Calculated properties

Q: What does GGA-PBEsol give for brizziite (NaSbO<sub>3</sub>) (-1% equibiaxial strain in (0001)) (remark: without LO-TO splitting)?
A: The highest zone-center phonon frequency is 655 cm-1.

Q: What does SevenNet-l3i5 (machine-learned potential) give for monoclinic Ga1 Lu1 O3 (C2/m, No. 12) (remark: without LO-TO splitting)?
A: The highest zone-center phonon frequency is 688 cm-1.

Task: estimate the GGA-PBEsol result for zinc-blende InN (-1% equibiaxial strain in (001)) (remark: without LO-TO splitting).
Answer: highest zone-center phonon frequency 469 cm-1
Experiment gives InN (F-43m) a highest zone-centre phonon of 457 cm⁻¹ (film, Raman scattering).

Task: estimate the SevenNet-l3i5 (machine-learned potential) result for tetragonal Ca3 Cd1 O4 (P4/mmm, No. 123) (remark: without LO-TO splitting).
Answer: highest zone-center phonon frequency 465 cm-1

Q: What does SevenNet-l3i5 (machine-learned potential) give for orthorhombic F4 Mg1 Zn1 (Cmmm, No. 65) (remark: without LO-TO splitting)?
A: The highest zone-center phonon frequency is 489 cm-1.

Task: estimate the PET-OMat-S+D3(BJ) (machine-learned potential) result for an isolated sheet of Ga1 Se1 (remark: without LO-TO splitting).
Answer: highest zone-center phonon frequency 301 cm-1

Q: What does MACE-MPA-0 (machine-learned potential) give for hexagonal Mo1 Rh6 W1 (P-6m2, No. 187) (remark: without LO-TO splitting)?
A: The highest zone-center phonon frequency is 227 cm-1.

Q: What does LDA give for ScB2N3 (P63/mcm) (on the lattice of AlB2N3) (remark: without LO-TO splitting)?
A: The highest zone-center phonon frequency is 1496 cm-1.

Task: estimate the PET-OMAD-S (machine-learned potential) result for Ruddlesden-Popper Ba<sub>2</sub>ZrS<sub>4</sub> (remark: without LO-TO splitting).
Answer: highest zone-center phonon frequency 367 cm-1

Q: What does GGA-PBE give for rhombohedral Ba1 Cl1 N1 Sr1 (R3m, No. 160) (remark: without LO-TO splitting)?
A: The highest zone-center phonon frequency is 369 cm-1.

Q: What does PET-OMat-S (machine-learned potential) give for monoclinic C2 Ge1 Si3 (Pm, No. 6) (remark: without LO-TO splitting)?
A: The highest zone-center phonon frequency is 774 cm-1.

Q: What does GGA-PBE give for cubic Au2 Na1 Rb1 (Fm-3m, No. 225) (remark: without LO-TO splitting)?
A: The highest zone-center phonon frequency is 102 cm-1.

Q: What does PBEsol+D3(BJ) give for zinc-blende MgSe (remark: without LO-TO splitting)?
A: The highest zone-center phonon frequency is 288 cm-1.

Q: What does GGA-PBEsol give for tetragonal Cd1 Hg1 Te2 (P-4m2, No. 115) (remark: without LO-TO splitting)?
A: The highest zone-center phonon frequency is 147 cm-1.

Q: What does r²SCAN give for cubic O3 Sn1 Zr1 (Pm-3m, No. 221) (5 GPa) (remark: without LO-TO splitting)?
A: The highest zone-center phonon frequency is 600 cm-1.

Q: What does GGA-PBE give for Na3Bi (Fm-3m) (remark: without LO-TO splitting)?
A: The highest zone-center phonon frequency is 150 cm-1.